Computed values

Crystal & Symmetry & experiment & Method & Result \\
\hline
Mg5Ga3 & Cmmm & - & r2SCAN & absorption of a small sphere in water (400 to 700 nm) 6.9 μm²/μm³; absorption of a small sphere in water (700 to 1350 nm) 2.0 μm²/μm³ \\
SrIr₂Ga₂ & #70 & - & r2SCAN & wavelength (dip in reflectance) 660 nm; reflectance (dip in reflectance) 43 % \\
Cu₃Te₂ & #11 & - & r2SCAN & mean Bader basin volume (Cu) 13.0 Å³; mean Bader basin volume (Te) 30.1 Å³ \\
La₂Ni₅B₄ & #12 & - & r2SCAN & interband ε2 (0.5 eV) 40; interband ε2 (0.75 eV) 35; interband ε2 (1 eV) 32; interband ε2 (1.25 eV) 27; interband ε2 (1.5 eV) 25; interband ε2 (2 eV) 18 \\
V₂CrIr₅ & #55 & - & r2SCAN & volume 14 Å³/atom \\
GaTi₈N₄ & #87 & - & r2SCAN & colour CIELAB (L*) 76; colour CIELAB (a*) 1; colour CIELAB (b*) 2; colour CIELAB (C*) 2 \\
Fe₃Pt & #47 & Fe3Pt (Pm-3m): volume 14.49 Å³/atom (diffraction) & r2SCAN & volume 13 Å³/atom \\
YMgAu₂Al₂ & #164 & - & r2SCAN & interband ε2 (0.5 eV) 46; interband ε2 (0.75 eV) 38; interband ε2 (1 eV) 31; interband ε2 (1.25 eV) 20; interband ε2 (1.5 eV) 16; interband ε2 (2 eV) 8.9 \\